Computed values

DFT (PBE) gives CrAsO4 [Cmcm] (remark: not the ground state) a directional harmonic mean hole mass ⟨1/mh*⟩⁻¹ of 2.090 mₑ and a maximum local spin moment of 2.988 Bohr magnetons. PBEsol+D3(BJ) gives silica (SiO2) [P6222] an electron effective mass m* of 0.84 mₑ. When SiO2 (amorphous) is measured, the electron mass is 0.5 m_e (film, tunnelling effective mass, thermally grown thin oxide, Fowler-Nordheim tunnelling). DFT (PBEsol) gives Ba2Zr2Se3Te3 [Amm2] a density of electronic states g(E) within roughly 0.2 eV on either side of the Fermi level of 0.236 states/eV per atom. DFT (PBEsol) gives TiW2NbSi4 [Pmm2] (+2% uniaxial strain along [010]) a density of electronic states g(E) within roughly 0.2 eV on either side of the Fermi level of 0.446 states/eV per atom, an E_strained − E_unstrained of 4.564 meV atom⁻¹ and a uniaxial normal stress (compression negative) of 5.172 GPa. DFT (PBEsol) predicts that indium monoselenide (InSe) [Pnnm] has a frequency of the lowest Γ-point optical mode (negative values denote imaginary frequencies) of 36.65 cm-1. rSCAN predicts that Na3LiZn2S4 [Imm2] (at 20 GPa) has a calculated min. direct gap of 2.521 eV. DFT (PBE) gives the hafnium vanadium nitride HfVN2 [Pmmm] a density of electronic states g(E) within roughly 0.4 eV on either side of the Fermi level of 0.345 states/eV per atom and a maximum local spin moment of 1.782 Bohr magnetons. DFT (PBE) predicts that BiCl3 [Pm-3m] (-2% biaxial strain in the (001) plane) has an E_strained − E_unstrained of 10.10 meV atom⁻¹ and a ⟨σ∥⟩ (tension positive) of -2.104 GPa. Stillinger-Weber (force field) gives ordered Cd0.875Hg0.125Se0.75Te0.25 [Amm2] a volume of 29.2 Å^3/atom. DFT (PBE) gives intermetallic Au3In4Sn2 [P-3m1] (remark: doubtful: it includes the strain energy of another functional's geometry) a formation energy of -0.19 eV/atom. DFT (PBE) predicts that the barium mercury oxide BaHgO2 [R-3m] (+1.6% uniaxial strain along [1-100]) has an average strain perpendicular to the loading direction of -0.415 %. DFT (PBEsol) predicts that intermetallic Fe4Co3Pd [P4/mmm] (P4/mmm order with 33% unlike pairs) has a mass per unit volume of 9.033 g/cm³ and a mean nearest-neighbor separation of 2.434 Å. DFT (r2SCAN) predicts that antiperovskite OSnSr3 has a volume of 27.4 Å^3/atom. DFT (PBEsol) gives pyrite-type palladium diantimonide (-1% uniaxial strain along [110]) a mass per unit volume of 8.637 g/cm³, a mean nearest-neighbor separation of 2.667 Å, a minimum distance from Pd to its nearest neighbors of 2.662 Å, a first-shell Pd bond distance (max.) of 2.680 Å and an average strain perpendicular to the loading direction of 0.381 %. In experiments on unstrained PdSb2 (pyrite, Pa-3), the density is 8.625 g/cm³ (298 K). CHGNet 0.3.0+D3(BJ) (machine-learned potential) predicts that BaSrTi2O6 [Amm2] (+1% biaxial strain in the (010) plane) has a volume of 12.8 Å^3/atom. GFN1-xTB (tight binding) predicts that ordered WS0.75Se1.25 [P3m1] (P3m1 order with 15% unlike pairs) has a calculated min. direct gap of 1.251 eV. rev-vdW-DF2 gives Ge2InSbTe5 [P3m1] (+0.8% uniaxial strain along [1-100]) a volume of 31.3 Å^3/atom. DFT (r2SCAN) gives Ni4S5Sb3 [R3] a formation energy of -0.32 eV/atom. DFT (r2SCAN) predicts that Mn3AlC [Pm-3m] (at 10 GPa) has a density of electronic states g(E) within roughly 0.2 eV on either side of the Fermi level of 0.604 states/eV per atom, a spin polarization near EF of -31.50 % and a maximum local spin moment of 3.000 Bohr magnetons. Measurements on Mn3AlC (perovskite type, Pm-3m) at ambient pressure find an ordered moment of 1.25 μB (for Mn). HSE06@PBE gives HgAl2S4 [I-4] (at 2 GPa) a calculated min. direct gap of 3.353 eV. DFT (PBEsol) predicts that LuTbFe4 [F-43m] has a formation energy of -0.14 eV/atom. DFT (r2SCAN) gives intermetallic Au2CuInSn [P3m1] (-4.5% biaxial strain in the (11-20) plane) a strain along the (11-20) plane normal of 7.211 %. DFT (PBE) gives Pb4SiGe5 [Imm2] a calculated band-gap energy of 0.00 eV. PET-OMat-S (machine-learned potential) gives intermetallic Fe2CoPd2 [I4mm] a frequency of the lowest Γ-point optical mode (negative values denote imaginary frequencies) of 87.68 cm-1. SevenNet-l3i5 (machine-learned potential) predicts that the lead aluminum bismuth oxide Pb2AlBiO6 [Fm-3m] (at 4 GPa) has a volume of 12.9 Å^3/atom. rev-vdW-DF2 predicts that AgAsIIn [R3m] (remark: doubtful: it includes the strain energy of another functional's geometry) has a formation energy of -0.23 eV/atom. DFT-LDA predicts that CrTiCN [P4/mmm] (remark: not the ground state) has a net magnetization of 0.40 μ_B/atom. DFT (PBE) predicts that zirconium germanate (ZrGeO4) [Cmmm] has a formation energy of -2.44 eV/atom. revPBE+D3(BJ) predicts that AuIn [P4/mmm] (+1% uniaxial strain along [001]) has a density of electronic states g(E) within roughly 0.2 eV on either side of the Fermi level of 0.282 states/eV per atom, an average vF of 12.33 10⁵ m/s, an E_strained − E_unstrained of 0.691 meV atom⁻¹ and a uniaxial normal stress (compression negative) of 1.316 GPa. SevenNet-l3i5 (machine-learned potential) predicts that cadmium sulfide (CdS) [F-43m] (on the lattice of CdSe) has a Voigt–Reuss–Hill shear modulus of 18.24 GPa, a Young's modulus (Voigt–Reuss–Hill average) of 44.73 GPa, an elastic stiffness c11 of 44.13 GPa, an elastic stiffness c12 of 18.77 GPa, an elastic stiffness c44 of 23.27 GPa and a Poisson's ratio (Hill) of 0.226. In experiments on unstrained CdS (P63mc), the Poisson's ratio is 0.364 (isotropic average of measured elastic constants). In experiments on unstrained CdS (hexagonal, P63mc), the shear modulus is 15 GPa (polycrystal, 293 K) and the Young's modulus is 42 GPa (293 K, polycrystal average from single-crystal data). DFT (PBEsol) gives ordered Ga0.25Al0.75N [Pm] (-1% biaxial strain in the (010) plane) (remark: without LO-TO splitting) a highest optical phonon frequency at Γ of 736 cm-1. DFT-LDA predicts that Li3SbO4 [I4/mmm] (+0.8% biaxial strain in the (001) plane) has a calculated min. direct gap of 2.177 eV.